Computed values

[r2SCAN] TaVIr2O8 [Immm]: magnetic moment = 0.05 μB/atom
[HSEsol] ordered VTe1.75Se0.25 [P3m1]: spin polarisation near the Fermi level = 18.14 %, largest spin moment on one atom = 1.802 μB
[HSE06] dimanganese boride [I4/mcm], biaxial ε∥ = +1%, (100) plane: volume = 8.4 Å³/atom [experimental value: unstrained Mn2B (I4/mcm): volume = 9.29 Å³/atom (diffraction)]
[PET-OMAD-S (machine-learned potential)] CuAgBi [P6_3mc] (remark: doubtful: it relaxed to a cell whose proportions differ from the given one's by over 8%): volume = 20.3 Å³/atom
[LDA] ZrAgZnIn [P4mm]: volume = 17.6 Å³/atom
[HSE06] MgCu3B [Amm2]: computed band gap = 0.00 eV
[rVV10] orthorhombic bismuth sulphide, ε_[001] = -1.6%, uniaxial: energy relative to the unstrained cell = 1.088 meV/atom, uniaxial stress, positive in tension = -0.842 GPa
[r2SCAN] CsRbSbF5 [Amm2], +1.6% (100) biaxial strain, out-of-plane dimension fixed (remark: doubtful: two programs disagree under PBEsol): shortest distance from Rb to its first shell of neighbours = 2.802 Å
[r2SCAN+SOC] Ta2Cu [P21/m]: density of states within about 0.2 eV of the Fermi level = 0.898 states/eV per atom
[PBEsol] ordered Hg0.125Zn0.875S0.75Te0.25 [P3m1], biaxial ε∥ = +3%, (0001) plane: energy relative to the unstrained cell = 14.48 meV/atom, mean in-plane stress, positive in tension = 3.389 GPa
[HSE06] ScAl2Si [I-4m2]: computed band gap = 0.00 eV
[SG4] ordered Ti0.5Zr0.5WN2 [Amm2]: formation energy = -1.08 eV/atom
[r2SCAN] GaNbO4 [C2/m], +1.5% biaxial strain in the (001) plane: lattice constant a = 12.68 Å, lattice constant b = 3.851 Å, lattice constant c = 6.562 Å, density = 4.943 g/cm³, mean distance to the nearest neighbour = 1.892 Å, shortest distance from O to its first shell of neighbours = 1.796 Å [experimental value: GaNbO4 (C2/m): a = 12.66, b = 3.792, c = 6.615 Å (diffraction, on the paper's own axes)]
[PBEsol] La2SbTe [R-3m]: elastic constant C13 = 48.46 GPa, elastic constant C33 = 79.23 GPa, elastic constant C44 = 51.56 GPa, Drude plasma energy (mean over directions) = 3.954 eV, Drude plasma energy (in the basal plane) = 3.919 eV, Drude plasma energy (along c) = 4.023 eV
[RPA@PBEsol] Si2MoVN4 [P3m1] (remark: doubtful: it includes the strain energy of another functional's geometry): formation energy = -0.44 eV/atom
[HSE06] CdZn2Se3 [P3m1], under 1.5 GPa: computed smallest direct gap = 1.861 eV
[PBEsol] GaPOS3 [P1]: lowest optical phonon at the zone centre (negative if imaginary) = 88.06 cm⁻¹, mean electronic relative permittivity = 4.995, long-wavelength refractive index (mean over directions) = 2.235
[HSE06] K2CaMgAs2 [P-4m2]: computed band gap = 1.88 eV
[HSE06] TaNO [I4_1md] (remark: doubtful: it includes the strain energy of another functional's geometry): energy relative to the P21/c structure = 65.34 meV/atom
[HSE06] ordered Na0.5Li1.5BF5 [C2/m]: volume = 11.1 Å³/atom
[SevenNet-0 (machine-learned potential)] SrMnCoAs2 [F222]: bulk modulus = 61 GPa
[GFN1-xTB (tight binding)] CuAu-ordered In0.5Ga0.5P [P-4m2], superlattice with a 1 + 1 repeat: volume = 24.1 Å³/atom
[M08-SO] trisilver phosphate [I-42m]: computed band gap = 4.56 eV
[GW (G₀W₀@r2SCAN)] Rb4Li2BiSb [Amm2], +3% uniaxial strain along [001], other dimensions held: computed smallest direct gap = 1.484 eV